CdSnO₂ (P4/nmm, no. 129), at 1 GPa by PBE+D3(BJ) → volume per atom 16 A^3/atom
hcp Mg, -2.4% (112̄0) biaxial strain by GGA-PBEsol (remark: doubtful) → E(ε) − E(0) 6.964 meV atom⁻¹
SiC (P6̄m2, no. 187) by GGA-PBE → DOS near E_F (about ±0.2 eV) 0.290 states/eV per atom, average Fermi velocity 10.66 10⁵ m/s
Ta4SeTe, sheet, +2.25% uniaxial strain in its plane, at right angles to a shortest lattice vector, other dimensions held by PET-OMAD-S (machine-learned potential) → E(ε) − E(0) 6.521 meV atom⁻¹, 2D uniaxial stress σ (positive in tension) 4.788 N/m
Au₂BiAsO₈ (C2, no. 5) by PW91 → m_e* 1.44 m_0
Mo2Re2S5Se3 (Pm), +1.5% shear strain between [010] and [001] by PBE+D3(BJ) → calculated band-gap energy 0.0 eV
Ga₆P₂AsSb₃ (Pm, no. 6) by GGA-PBEsol → ΔH_f -0.2 eV/atom
B₃N₂P (P6₃/mmc, no. 194) by GFN1-xTB (tight binding) (remark: doubtful: it relaxed to a cell whose proportions differ from the given one's by over 8%) → B_0 115 GPa
AuLaO₂ (P6₃/mmc, no. 194) by SevenNet-0 (machine-learned potential) → volume per atom 20 A^3/atom
ScNbMo₂Fe₂ (Imm2, no. 44), ε_[010] = -0.5%, uniaxial by GGA-PBEsol → volume per atom 15 A^3/atom
B1 YSe, biaxially strained by +2.4% in the (001) plane, cell otherwise fixed by r²SCAN → lowest zone-centre optic mode frequency (negative when imaginary) 177.3 cm-1
CuRu2P2I2 (F-43m) by rSCAN → DOS near E_F (about ±0.4 eV) 0.403 states/eV per atom
Na₃NbO₈ (I4̄2m, no. 121) by DFT-LDA → m_e* 2.07 m_0
Sn₂ZrTiO₆ (Pmm2, no. 25) by rev-vdW-DF2 (remark: doubtful) → m_e* 0.52 m_0
ZrSn₂S₃Se₃ (Cm, no. 8) by DFT-LDA → calculated smallest valence-to-conduction band gap at the same k-point 0.516 eV
CsCl-type TiRu by optB88-vdW → volume per atom 15 A^3/atom [expt.: volume 14.47 Å³/atom (diffraction)]
TaTi₂NbO₈ (Pmmm, no. 47) by SCAN → DOS near E_F (about ±0.4 eV) 0.432 states/eV per atom, spin polarization near E_F 54.84 %, largest on-site spin moment 0.531 μ_B
Ba₃SiSe (Pm3̄m, no. 221) by GGA-PBE (remark: doubtful) → G_VRH 10.76 GPa, Young's modulus (Voigt–Reuss–Hill average) 27.74 GPa, C11 63.27 GPa, C12 1.23 GPa, C44 4.29 GPa, ν_VRH 0.289
PtTe2, sheet, +4% biaxial strain in its plane by HSE06@PBE → calculated band-gap energy 0.9 eV
hexagonal GeO₂ by r²SCAN (remark: doubtful: it includes the strain energy of another functional's geometry) → ΔH_f -1.7 eV/atom [expt.: formation enthalpy -551 kJ/mol (hexagonal, 298 K)]
W2S3Se, sheet by GGA-PBE (remark: doubtful) → ionization energy 5.8 eV
θ-Al₂O₃, ε_[010] = +3%, uniaxial by PBE0@PBE → calculated smallest valence-to-conduction band gap at the same k-point 7.043 eV [expt.: unstrained Al2O3 (corundum, R-3c): band gap 9.1 eV (300 K, normal-incidence specular reflectance)]
CsCl-type RbCl, +1% (111) biaxial strain by GGA-PBE → volume per atom 32 A^3/atom [expt.: unstrained RbCl (Fm-3m): volume 35.63 Å³/atom (diffraction)]
MgHg₅Se₃Te₃ (P3m1, no. 156), fixed MgCd₅Se₃Te₃ cell by GGA-PBEsol → B_0 47 GPa